Calculated properties

## Co6Ge2Si (#38), pH: 1
a Pourbaix diagram (r2SCAN, with tabulated energies of ions and oxides) results
energy above the Pourbaix hull at pH = 1 and E = 0.3 V: 1.85 eV per atom
dissolved plus gaseous atom fraction on an O- and H-free basis (pH = 1, E = 0.3 V): 100 %
V(O-containing solid products)/V(parent) at pH 1, E = 0.3 V: 0.0